Calculated properties

B1 barium monoselenide, under 1.5 GPa by r²SCAN => volume 35.8 Å³/atom [expt.: BaSe (Fm-3m) at ambient pressure: volume = 35.94 Å³/atom (diffraction)]
wurtzite gallium monophosphide [P63mc], (0001) biaxial strain, ε = +1.5% by LDA => hole mass (harmonic mean over directions) 0.252 m_e, energy relative to the unstrained cell 5.610 meV/atom, mean in-plane stress, positive in tension 2.994 GPa [expt.: unstrained GaP (F-43m): hole mass = 0.5 m_e (mean value)]
niobium monophosphide [I41md] by GGA-PBE => bulk modulus 189 GPa [expt.: bulk modulus = 207 GPa (synchrotron XRD in a diamond anvil cell)]
ordered PbSe0.25Te0.75 [R-3m] by LDA => volume 31.3 Å³/atom
In3Se2S [Cm], (100) biaxial strain, ε = -1% by PBE0@PBE => calculated smallest direct gap 1.629 eV
PbSi4C5 [R3m] by PET-MAD-S 1.6 (machine-learned potential) => formation energy 0.21 eV/atom
gallium mononitride [P63/mmc] by LDA => static dielectric constant 47.8 [expt.: GaN (2H, P63mc): static permittivity = 8.9]
Ga3TeSe2 [Cm] by PBE+D3(BJ) => hole mass (harmonic mean over directions) 0.181 m_e
AlCuSiSe4 [I-4] by PET-OMat-S (machine-learned potential) => bulk modulus 41 GPa
NiInSr3O6 [R-3c] by r²SCAN => magnetic moment 0.09 μB/atom
SnZnSe2 [R-3m] by GGA-PBE => volume 23.4 Å³/atom
rock-salt caesium fluoride [Fm-3m], (001) biaxial strain, ε = +3% by HSE06@PBE => calculated band gap 7.25 eV [expt.: unstrained CsF (rock salt, Fm-3m): band gap = 9.8 eV (mostly low-temperature values)]
Fe2AlSi [Fm-3m] by PET-OMat-S (machine-learned potential) => longitudinal speed of sound in a polycrystal 7.535 km/s, transverse speed of sound in a polycrystal 4.246 km/s, elastic Debye temperature 632.4 K
ordered Ge0.2Si0.8 [Cm], (100) biaxial strain, ε = -0.5% by GFN1-xTB (tight binding) => volume 22.3 Å³/atom
Ga2NP [P3m1] by LDA (remark: doubtful: it includes the strain energy of another functional's geometry) => formation energy -0.36 eV/atom
Cd2BaP2 [P-3m1] by r²SCAN => calculated smallest direct gap 1.198 eV [expt.: band gap = 1.51 eV (extrapolated with Varshni's formula, for 0 K, by photoluminescence)]